With r2SCAN+rVV10, we obtain for the potassium vanadium oxide KVO3 [Pbcm] an atomic volume of 15.2 Å³/atom. Experiment gives it a volume of 15.87 Å³/atom (diffraction).
With r2SCANh, we obtain for HfYLaBaO6 [P21] a calculated direct gap Eg^dir of 5.77 eV, a calculated electronic band gap Eg with SOC included of 5.74 eV, a density of 7.14 g/cm^3 and a formation energy with respect to competing phases of 21 meV atom⁻¹.
With r²SCAN, we obtain for TiFeRhSn [F-43m] an E_form of -0.48 eV per atom.
With r²SCAN, we obtain for the (10-17) surface of Mn5Rh4Pt [R-3m] a work function of 4.30 eV.
With r2SCAN+rVV10, we obtain for the copper carbide CuC5 [P-3m1] a site magnetic moment (max.) of 0.11 μ_B, a μ0M of 0.01 T, a magnitude of the spin polarisation of the Fermi-level density of states of 16 % and an energy advantage of parallel spin alignment over the best alternative arrangement of 14 meV per magnetic atom.
Calculations on Ru3As2 [C2/m] with PET-MAD, harmonic, on a structure that the potential relaxed and DFT didn't yield a frequency of the softest zone-centre optic mode with a machine-learning interatomic potential (negative when imaginary) of 27 cm-1, an ω_max(Γ) (MLIP, no LO-TO splitting) of 273 cm-1, a phonon ω_min over cell-doubling q (ML potential, < 0 if imaginary) of 30 cm-1, a wavenumber of the largest imaginary mode from a machine-learned force field (written as negative, 0 if absent) of 0 cm-1, a highest phonon wavenumber calculated with a machine-learning force field of 286 cm-1 and an average phonon frequency from a machine-learning interatomic potential of 166 cm-1.
With r2SCAN+DMFT at 600 K with a fixed double counting, paramagnetic, we obtain for the manganese nickel silicide MnNi3Si8 [Pm-3m] (double counting: fixed, bands: r2scan, kelvin: 600) a charge gap of the paramagnetic DMFT solution of 0.0 eV, a DMFT mass enhancement of 1.41, a γ per formula unit (DMFT) of 15.8 mJ/(mol K²), a largest long-lived local moment along one axis in paramagnetic DMFT of 0.48 μ_B and a max. local √⟨m_z²⟩ (DMFT) of 1.77 μ_B.
With HSE, we obtain for the magnesium manganese scandium nitride Mg3MnScN4 [P21/m] a magnetic moment per atom of 0.00 μB/atom.
Calculations on a (11-26)-oriented Te2SeO9 surface [P-3c1] with r2SCAN+rVV10 yield a γ_surf of 1.23 J/m².
Calculations on the barium nickel palladium oxide Ba2Ni2PdO5 [I-4m2] with r²SCAN yield a magnetic moment per atom of 0.00 μB/atom.
Calculations on double perovskite MoMgBa2O6 with r²SCAN yield an ε_elec from r2SCAN of 4.53.
With r²SCAN, we obtain for the gadolinium aluminum oxide GdAlO2 [P21/c] (remark: the magnetic order is undecided) a site magnetic moment (max.) of 7.28 μ_B, a μ0M of 0.00 T, a magnitude of the spin polarisation of the Fermi-level density of states of 0.00 % and an energy advantage of parallel spin alignment over the best alternative arrangement of -15 meV per magnetic atom.
Calculations on the (123) surface of Cr5PdGa6 [Immm] with r²SCAN yield a γ_surf of 1.07 J/m².
With r2SCAN+rVV10, we obtain for the zirconium tin sulfide ZrSnS4 [P-3m1] an E_form of -1.16 eV per atom.
With r²SCAN, we obtain for CuAl3O6 [P2/m] a calculated band gap of 0.76 eV.
Calculations on the cesium telluride Cs2Te [Fm-3m] with r2SCAN+rVV10 yield a percentage of the positive CTE contribution offset by negative-Grüneisen modes at room temperature (r2SCAN) of 10 %.
Calculations on Fe2TiGa intermetallic [Fm-3m] with r²SCAN yield a magnetic moment per atom of 0.25 μB/atom.
Calculations on NaSbBrF3 [R32] with derived from diffusion Monte Carlo on cohesion (with LDA's fixed nodes) and from the RPA on formation and cohesion (on r2SCAN's orbitals) yield an amount by which the random phase approximation underestimates the cohesive energy of 0.15 eV per atom.
Calculations on the (301) surface of MgCoNi intermetallic [Imma] with r²SCAN yield a work function of 3.76 eV.
Calculations on ZrRuO4 [I41/amd] with r²SCAN yield a density of 6.98 g/cm^3, a formation energy with respect to competing phases of 212 meV atom⁻¹ and a crystal binding energy relative to isolated atoms of 6.15 eV per atom.
Calculations on Cr4Si3 [Pna21] with r²SCAN yield a magnetic moment per atom of 0.03 μB/atom.
Calculations on CrAlCoBSe6 [P-3] with r2SCAN+rVV10 (remark: the magnetic order is undecided) yield a site magnetic moment (max.) of 2.98 μ_B, a μ0M of 0.17 T, a magnitude of the spin polarisation of the Fermi-level density of states of 20 % and an energy advantage of parallel spin alignment over the best alternative arrangement of 0.0 meV per magnetic atom.
Calculations on BiPb2TlTeSe3 [Pmmm] with r2SCAN+rVV10 yield an atomic volume of 29.8 Å³/atom.
Calculations on the (11-20) surface of hafnium oxide Hf3O [R-3c] with r²SCAN yield a γ_surf of 2.10 J/m².
Calculations on NbSe [Pnma] with r2SCAN+rVV10 yield a density of 6.62 g/cm^3, a formation energy with respect to competing phases of 44 meV atom⁻¹, a crystal binding energy relative to isolated atoms of 5.60 eV per atom and a density of states at the Fermi energy of 0.27 per eV per atom.
Calculations on the indium tin oxide In2SnO4 [P21/c] with r2SCAN+rVV10 yield a calculated band gap of 1.49 eV.
Calculations on the copper vanadium oxide Cu3VO5 [P2/m] with r2SCAN+U yield an E_form of -1.33 eV per atom.
With r²SCAN, we obtain for the lanthanum hafnium oxide La2HfO4 [I4/mmm] a density of 7.38 g/cm^3, a formation energy with respect to competing phases of 133 meV atom⁻¹ and a crystal binding energy relative to isolated atoms of 7.01 eV per atom.
With r2SCAN+U, we obtain for the copper manganese tin oxide Cu2MnSn3O8 [R-3m] an atomic volume of 12.7 Å³/atom.
Calculations on LaTi4Pd2 [P4/nmm] with r²SCAN (remark: the magnetic order is undecided) yield a site magnetic moment (max.) of 0.17 μ_B, a μ0M of 0.00 T, a magnitude of the spin polarisation of the Fermi-level density of states of 0.00 % and an energy advantage of parallel spin alignment over the best alternative arrangement of -1.5 meV per magnetic atom.
With r²SCAN, we obtain for the cobalt palladium sulfide Co2PdS4 [Imma] an E_form of -0.44 eV per atom.
With r²SCAN, we obtain for the (10-11) surface of Zr2Ir3Pt3 intermetallic [P63/mmc] a γ_surf of 2.53 J/m².